First-principles data

When HfTiV₂O₈ (Cmm2) (-1.2% strain applied along the [100] axis) is calculated with DFT-PBE, the DOS near EF (about ±0.4 eV) is 0.349 states/eV per atom, the largest local magnetic moment (spin contribution) is 1.232 Bohr magnetons, the energy difference ΔE with respect to the unstrained lattice is 1.628 meV/atom and the axial stress under uniaxial loading (tensile positive) is -3.795 GPa.
We ran GFN1-xTB (tight binding) on HfSi₅C₆ (P3m1) and found that its single-crystal elastic constant C33 is 358.6 GPa and its single-crystal elastic constant C44 is 4.26 GPa.
Experimentally, unstrained ZnSe (zinc blende, F-43m) has a highest zone-centre phonon of 205 cm⁻¹ (powder, 300 K, Raman scattering). We ran DFT-PBE on zinc-blende ZnSe (F-43m) ((001) in-plane biaxial strain of +1%, no out-of-plane cell relaxation) (remark: without LO-TO splitting) and found that its maximum zone-center phonon frequency (no LO-TO splitting) is 189 cm^-1.
When CuAu-I ordered InGaAs₂ (P-4m2) is calculated with DFT (LDA), the wavenumber of the lowest-lying optical phonon at the Brillouin zone centre (negative if imaginary) is 59.01 cm^-1.
We ran PW91 on CsScOS (Pmm2) (remark: doubtful: it includes the strain energy of another functional's geometry) and found that its enthalpy of formation is -2.04 eV per atom.
We ran PBE+D3(BJ) on Mo4S3Se3Te2 (P3m1) (+2.4% biaxial strain in the (0001) plane) and found that its atomic volume is 20.5 A^3/atom.
When HgGe₂Br₆ (P-3m1) is calculated with vdW-DF, the enthalpy of formation is -1.04 eV per atom.
When CaPbC₂O₆ (R-3) is calculated with MACE-MPA-0 (machine-learned potential), the wavenumber of the lowest-lying optical phonon at the Brillouin zone centre (negative if imaginary) is 45.23 cm^-1.
When W₂MoGeSi₅ (I4mm) is calculated with DFT-PBE, the atomic volume is 14.0 A^3/atom.
We ran DFT-PBEsol on Ca₂TiTaO₆ (P4/mmm) and found that its DOS near EF (about ±0.2 eV) is 0.201 states/eV per atom.
Experimentally, CoFe (Pm-3m) has a volume of 11.66 Å³/atom (diffraction). When B2 CoFe (Pm-3m) is calculated with DFT-PBE, the atomic volume is 11.5 A^3/atom.
When LiZn₄PBi₂ (P4/mmm) is calculated with WC, the enthalpy of formation is 0.16 eV per atom.
When Mg₂CdZnO₄ (P4/mmm) (under 12 GPa pressure) is calculated with DFT-PBEsol, the wavenumber of the lowest-lying optical phonon at the Brillouin zone centre (negative if imaginary) is 111.6 cm^-1.
We ran revPBE on MnCoAs₄ (P2/m) ((001)-plane biaxial strain: +2%) and found that its DOS near EF (about ±0.2 eV) is 0.437 states/eV per atom, its spin polarisation near the Fermi level is -65.70 % and its largest local magnetic moment (spin contribution) is 0.712 Bohr magnetons.
Measurements on Ta2O5 (β, orthorhombic) find a formation enthalpy of -2047.3 kJ/mol. When Ta₂O₅ (tantalum pentoxide) (I4/mmm) is calculated with RPBE, the enthalpy of formation is -2.58 eV per atom.
We ran PBE+D3(BJ) on AlSbNP (P3m1) and found that its atomic volume is 18.6 A^3/atom.
When defect chalcopyrite cadmium indium telluride (I-4) (+0.8% strain applied along the [001] axis) is calculated with DFT-PBEsol (remark: doubtful), the low-frequency dielectric constant is 13.5.
When Zr₂GeSiO₈ (P3) (-0.75% strain applied along the [11-20] axis) is calculated with rigid-ion Morse (force field), the energy difference ΔE with respect to the unstrained lattice is 0.198 meV/atom and the axial stress under uniaxial loading (tensile positive) is -0.333 GPa.
When Sc2BiAlO6 (R3) is calculated with WC, the atomic volume is 11.9 A^3/atom.
When YAlO₃ (yttrium orthoaluminate) (R-3c) ((0001)-plane biaxial strain: +1%) is calculated with DFT-PBEsol, the wavenumber of the lowest-lying optical phonon at the Brillouin zone centre (negative if imaginary) is 42.84 cm^-1.
When AlCu (R-3m) is calculated with DFT-PBEsol, the DOS near EF (about ±0.2 eV) is 0.327 states/eV per atom.
We ran PET-MAD-S 1.6 (machine-learned potential) on In7GaP4As4 (Pmm2) (+0.8% biaxial strain in the (001) plane) and found that its energy difference ΔE with respect to the unstrained lattice is 0.834 meV/atom and its direction-averaged in-plane stress σip (positive for tension) is 0.630 GPa.
We ran GFN1-xTB (tight binding) on SnGe (Imm2) ((010)-plane biaxial strain: +2%) and found that its energy difference ΔE with respect to the unstrained lattice is 5.285 meV/atom and its direction-averaged in-plane stress σip (positive for tension) is 1.531 GPa.
When EuGa₃Al (I4mm) (+1.6% strain applied along the [001] axis) is calculated with DFT-PBE, the lattice parameter a is 4.410 Å, the c lattice constant is 10.82 Å, the density ρ is 6.127 g cm⁻³, the mean nearest-neighbour distance is 2.725 Å, the shortest Al–neighbor distance in the first coordination shell is 2.521 Å and the longest Al bond length in the first coordination shell is 2.623 Å.
We ran DFT (LDA) on AlGa₂P₂As (Imm2) and found that its hole effective mass (harmonic mean over directions) is 0.220 mₑ.
When δ-titanium nitride (+1% strain applied along the [001] axis) is calculated with DFT-r2SCAN, the DOS near EF (about ±0.2 eV) is 0.415 states/eV per atom, the average Fermi velocity is 7.191 10⁵ m/s, the energy difference ΔE with respect to the unstrained lattice is 1.322 meV/atom and the axial stress under uniaxial loading (tensile positive) is 4.980 GPa.
When PbCaRu₂O₆ (I-42m) (-3% strain applied along the [100] axis) is calculated with DFT-PBE, the DOS near EF (about ±0.2 eV) is 0.532 states/eV per atom, the spin polarisation near the Fermi level is -40.08 %, the largest local magnetic moment (spin contribution) is 0.934 Bohr magnetons, the energy difference ΔE with respect to the unstrained lattice is 5.174 meV/atom and the axial stress under uniaxial loading (tensile positive) is -4.577 GPa.
We ran DFT-PBEsol on Cs₃Bi (cesium bismuthide) (Fm-3m) (under 2 GPa pressure) and found that its average electron effective mass is 0.37 mₑ.
We ran DFT-PBEsol on Ga₄SbAs₃ (P-43m) and found that its enthalpy of formation is -0.23 eV per atom.
When FeZnAsCl (Cm) ((001)-plane biaxial strain: +1.2%) is calculated with PBE+D3(BJ), the net magnetization is 0.00 μB/atom.
When AlVC₂ (R3m) is calculated with PET-MAD-S 1.6 (machine-learned potential), the enthalpy of formation is 0.03 eV per atom.
When a two-dimensional structure of W₂Se₃Te (biaxial in-plane strain ε = +3.2%) is calculated with r²SCAN+SOC, the calculated minimum vertical band gap is 0.852 eV.